Computed values

r²SCAN+rVV10 gives CaSn<sub>2</sub>S<sub>5</sub> (Pmmn) an average Ca Bader charge of 1.54 e, an average Sn Bader charge of 1.59 e and an average S Bader charge of -0.94 e.

r²SCAN+rVV10 gives Cs4PbCl6 (R-3c) a shear modulus of 8.8 GPa, a Young modulus of 22.4 GPa, a Poisson's ratio of 0.27, a theoretical density of 3.89 g/cm3, a bulk modulus of 16.3 GPa and a Ranganathan–Ostoja-Starzewski anisotropy index of 0.25. In the lab, Cs4PbCl6 (R-3c) shows a bulk modulus of 13.2 GPa (trigonal phase I, single crystal, 300 K, high-pressure single-crystal X-ray diffraction).

DFT-r2SCAN gives Sc<sub>6</sub>RuIn<sub>5</sub> (Cmmm) a perceptual lightness L* of 77, an a* of 2, a CIE 1976 b* coordinate of -1 and a CIELAB chroma C* of 2.

DFT-r2SCAN predicts that TaAu3 (P4/mmm) has a Fermi-level DOS including spin-orbit effects of 0.54 per eV per atom.